DFT results

According to PBEsol, L12 PdCu3 (space group Pm-3m) has a bulk modulus of 177 GPa.

At the PBE level, AlB2P3 (space group I-4m2) shows a bulk modulus of 124 GPa.

At the PBEsol level, CuAu-type In0.5Ga0.5P (+1.5% biaxial strain in the (001) plane) shows a bulk modulus of 70 GPa.

At the PET-OMAD-S (machine-learned potential) level, ZrPtGe (space group F-43m) shows a bulk modulus of 149 GPa.

In experiments on HgF2 (Fm-3m), the bulk modulus is 94.4 GPa (powder, high-pressure X-ray diffraction). At the r²SCAN+rVV10 level, cubic mercuric fluoride shows a bulk modulus of 111 GPa.

At the PBEsol level, ZrMoSi2 (space group R-3m) shows a bulk modulus of 150 GPa.

Experiment gives V (Im-3m) at ambient pressure a bulk modulus of 158 GPa. According to PBEsol, V (space group Im-3m) (at 6 GPa) has a bulk modulus of 220 GPa.

At the PBEsol level, LuPd2Sn (space group Fm-3m) shows a bulk modulus of 133 GPa.